Within GGA-PBEsol, ordered Ga0.75Al0.25As in Pmm2, No. 25 (+2% axial strain in the [100] direction) is found to have a cell volume per atom of 23 Å3/atom.
Within GGA-PBE, InP in P63mc (on the lattice of InAs) (remark: doubtful: the gap is so narrow that the bands may be crossed or inverted) is found to have a calculated lowest direct bandgap of 0.132 eV. Measurements on InP (P63mc) find a band gap of 1.42 eV (nanostructure, 300 K, photoluminescence).
InB4P5 in Cm, No. 8 was studied in PET-OMat-S (machine-learned potential), where its bulk modulus K equals 123 GPa.
Within GGA-PBE, Ag3Co3Sn2 in R3m, No. 160 is found to have a heat of formation of 0.2 eV atom⁻¹.
PtPdNi2Ge4 in Pm, No. 6 (-3.6% axial strain in the [010] direction) was studied in GGA-PBEsol, where its average DOS within approximately ±0.2 eV of the Fermi level equals 0.330 states/eV per atom and its uniaxial stress (+ tensile, − compressive) equals -2.771 GPa.
Within r²SCAN, 4H-SiC in P6_3mc, No. 186 (P63mc before relaxation) is found to have a calculated energy gap of 2.6 eV. In experiments on it, the band gap is 3.2 eV (4H, scanning tunnelling spectroscopy).
Within GGA-PBEsol, SnWO5 in Pmc2_1, No. 26 (+2% axial strain in the [001] direction) is found to have an average electron effective mass of 1.27 mₑ.
Within MACE-MPA-0 (machine-learned potential), Ag2Ni3 in R-3m, No. 166 is found to have a Hill-averaged shear modulus G_H of 45.23 GPa, an isotropic Young's modulus in the Voigt–Reuss–Hill (VRH) scheme of 122.1 GPa, a C11 of 229.8 GPa, a C12 of 112.6 GPa, a C13 of 80.61 GPa and a C33 of 212.2 GPa.
Within PBE+D3(BJ), Se in P3_121, No. 152 is found to have a cell volume per atom of 24 Å3/atom. Experimentally, it has a volume of 27.10 Å³/atom (diffraction).
In5Ga3Se6S2 in P3m1, No. 156 (+0.8% axial strain in the [0001] direction) was studied in PET-MAD-S 1.6+D3(BJ) (machine-learned potential), where its strain energy E_s equals 0.206 meV/atom and its uniaxial stress (+ tensile, − compressive) equals 0.301 GPa.
Within CHGNet 0.3.0 (machine-learned potential), CuAu-I ordered In0.5Ga0.5As (-0.8% biaxial strain parallel to (001)) (remark: without LO-TO splitting) is found to have a highest phonon wavenumber at q = 0 (without LO–TO splitting) of 172 1/cm.
Within PET-MAD-S 1.6 (machine-learned potential), K2S3 in Cmc21 is found to have a lowest Γ-point phonon frequency excluding acoustic modes (imaginary reported as negative) of 60.06 1/cm.
Within GGA-PBEsol, GdFe2Ge2 in I4/mmm is found to have a heat of formation of -0.5 eV atom⁻¹.
Within AM05, InPS4 in I-4 is found to have an average electron effective mass of 0.41 mₑ.
Within GGA-PBE, Ca2ZrTiO6 in P4/mmm, No. 123 (keeping the Sr2ZrTiO6 lattice) is found to have a bulk modulus K of 142 GPa.
CdZnSSe in P3m1, No. 156 (-1.5% biaxial strain parallel to (11-20)) was studied in GGA-PBE, where its average electron effective mass equals 0.10 mₑ.
Within r²SCAN, ordered Sn0.5Si0.5O2 in P2, No. 3 is found to have a heat of formation of -2.2 eV atom⁻¹.
RhCoIr2 in C2/m, No. 12 was studied in GGA-PBEsol (remark: not the ground state), where its mass density equals 17.26 g/cm³, its ⟨d_NN⟩ equals 2.612 Å, its lattice parameter a equals 8.732 Å, its unit cell dimension b equals 2.666 Å, its c equals 4.593 Å and its ∠(a, c) of the conventional cell equals 100.6 °.
Within rigid-ion Morse (force field), Sr2ZrSnO6 in P4/mmm, No. 123 is found to have a cell volume per atom of 14 Å3/atom.
ZnHgSeTe in Pmm2, No. 25 was studied in PET-OMat-S (machine-learned potential), where its bulk modulus K equals 42 GPa.
Within LAK, Sr2ScBiO6 in P4/mmm, No. 123 (remark: doubtful: it includes the strain energy of another functional's geometry) is found to have a heat of formation of -2.6 eV atom⁻¹.
Within r²SCAN, NaGe5 in P-42_1m, No. 113 is found to have a calculated energy gap of 0.0 eV.
Within GGA-PBEsol, Ni2Ga3 in P-3m1, No. 164 is found to have a heat of formation of -0.5 eV atom⁻¹.
Y2CoAgBi2 in R3m (-2% biaxial strain in the (0001) plane) was studied in GGA-PBEsol, where its cell volume per atom equals 23 Å3/atom.
In2GaAlS6 in Cm, No. 8 was studied in GGA-PBEsol, where its heat of formation equals -0.7 eV atom⁻¹.
Within GGA-PBEsol, CsCl-type CaPd in Pm-3m is found to have a heat of formation of -0.6 eV atom⁻¹.
Within PW91, HfW3Mo2N6 in C2/m, No. 12 is found to have an average DOS within approximately ±0.4 eV of the Fermi level of 0.378 states/eV per atom.
Within GGA-PBEsol, GaAl2PAs2 in P3m1, No. 156 ([0001] axis strained by +1%, remaining dimensions unchanged) (remark: doubtful) is found to have an average electronic part of the relative permittivity of 10.38 and an orientationally averaged refractive index in the long-wavelength limit of 3.222.
hcp K in P63/mmc was studied in GGA-PBE, where its cell volume per atom equals 74 Å3/atom. In the lab, K (Im-3m) shows a volume of 72.23 Å³/atom (78 K, diffraction).
Within GGA-PBEsol, ordered Sn0.2Si0.8C in P3m1, No. 156 is found to have a cell volume per atom of 12 Å3/atom.
Ga4AlBSb6 in Cm, No. 8 was studied in MACE-MPA-0 (machine-learned potential) (remark: without LO-TO splitting), where its highest phonon wavenumber at q = 0 (without LO–TO splitting) equals 436 1/cm.
Within LDA, Cu2InAlSe4 in P-3m1 (+0.75% uniaxial strain along [11-20]) is found to have a strain energy E_s of 0.201 meV/atom and a uniaxial stress (+ tensile, − compressive) of 0.433 GPa.